DFT results

According to hybrid DFT (HSE06), the (110) surface of UAs (Pm-3m) (7.3 Å film) has a DOS near EF (about ±0.2 eV) of 0.299 states/eV per atom and a spin polarisation in the vicinity of the Fermi level of 37.05 %.
At the PET-OMAD-S (machine-learned potential) level, Al2TiTa (P4/mmm, #123) shows an average volume per atom of 16.1 Å³ per atom.
According to HISS, a freestanding sheet of SnSe (tin selenide) (P21/m, #11) (4L) (remark: doubtful: the cells may differ in a second way, such as a distortion that only some of them made, so their differences needn't come from the stated change) has an IP of 4.59 eV. In the lab, SnSe (orthorhombic (GeS-type, Pnma)) shows an ionisation energy of 4.92 eV ((100) face, XPS secondary cut-off).
According to DFT (LDA), substitutional C on the N site (site 3 of 3) in Mo4WN5 (P-6m2, #187) (site fraction 1/20) has a DOS near EF (about ±0.4 eV) of 0.539 states/eV per atom.
According to PBEsol+DMFT, Ni3CoCa2As4 (P-4m2, #115) has a long-time d-shell moment in the paramagnet (maximum over sites) of 0.574 Bohr magnetons and a largest unscreened (instantaneous) d-shell local moment of 1.489 Bohr magnetons.
According to DFT-PBEsol, Sc4Y4As4BiSb3 (R3m) has an average volume per atom of 24.2 Å³ per atom.
At the DFT-PBEsol level, Hg2Cd3Te5 (Imm2, #44) shows a formation energy per atom of -0.28 eV per atom.
According to DFT-PBEsol, a neutral vacancy on the Ag sublattice in Zn2Ag3La (P6/mmm, #191) (36-atom host supercell, chemical potentials taken from the elemental phases) has an energy of formation of 1.11 eV.
At the DFT (r2SCAN) level, CuAg3Au12 (P4/mmm, #123) shows a lattice constant a of 4.117 Å and a c lattice constant of 16.15 Å.
At the r2SCAN+D3(BJ) level, substitutional Zn on the Nb site (site 1 of 3) in 4H-niobium diselenide (with 25% zinc) shows a ⟨dNN⟩ (dopant site, 6-fold coordination) of 2.484 Å and a ΔV/V (per-atom volumes) of 0.447 %.
At the EAM (force field) level, TiTaAl (P63/mmc) shows a C44 of 12.13 GPa, a Voigt-Reuss-Hill Poisson ratio ν_VRH of 0.391, a polycrystalline longitudinal sound velocity of 4.369 km s⁻¹, a transverse acoustic velocity vT in polycrystalline form of 1.848 km s⁻¹ and a Debye temperature (elastic) of 236.4 K.
According to PBE0, a neutral vacancy on the F sublattice (site 1 of 2) in VBaKF6 (P3m1, #156) (27 atoms/cell) (remark: doubtful) has a calculated largest energy gap near the Fermi level of 3.183 eV.
According to MS-PBEl, the (11-20) Al2YbSi2 surface (P-3m1, #164) (slab thickness = 4.1 Å) (remark: 4f levels left out) has an IP of 4.51 eV.
At the HSEsol level, the (100) MnMgP surface (P4/nmm, #129) (slab thickness = 5.6 Å) shows a calculated energy gap of 0.00 eV.
According to BEEF-vdW, a freestanding sheet of SnZrHf2S8 (C2/m, #12) (layer number N = 1) has a calculated energy gap of 1.12 eV.
At the B3PW91 level, K2NiF4-type dicalcium silicate (I4/mmm, #139) shows a calculated largest energy gap near the Fermi level of 6.418 eV and a calculated energy gap between occupied and unoccupied states of 6.418 eV.
At the DFT (r2SCAN) level, substitutional O on the N site in B1 zirconium nitride (site fraction 1/27) shows a lattice constant a of 4.587 Å, a ⟨dNN⟩ (dopant site, 6-fold coordination) of 2.380 Å and a ΔV/V (per-atom volumes) of 0.078 %.
According to HISS+SOC, the (110) FeB-type zirconium monogermanide surface (slab thickness = 6.8 Å) has a calculated energy gap of 0.00 eV. In the lab, bulk ZrGe (Pnma) shows a band gap of 0 eV (metallic, no gap).
At the SevenNet-0 (machine-learned potential) level, MgTi4InN2 (P-6m2) shows a formation energy per atom of -1.06 eV per atom.
At the vdW-DF2 level, a neutral vacancy on the Pt sublattice in ZnPt6Sb (Fm-3m, #225) (32 atoms/cell) shows a DOS near EF (about ±0.4 eV) of 0.543 states/eV per atom.
According to WC, LaCa4Sr2 (P3m1, #156) has a DOS near EF (about ±0.2 eV) of 1.382 states/eV per atom.
According to hybrid DFT (HSE06), the (010) CdAg2GeSe3Te surface (Cm, #8) (slab thickness = 8.4 Å) has an IP of 6.18 eV.
According to DFT-PBEsol, Nb2Na2Se3S (P3m1, #156) has a formation energy per atom of -1.12 eV per atom.
According to vdW-DF2, the (11-20) SnTa4C2P surface (P-6m2, #187) (slab thickness = 8.1 Å) (remark: doubtful: it includes the strain energy of another functional's geometry) has a γ_surf of 1.75 J m⁻².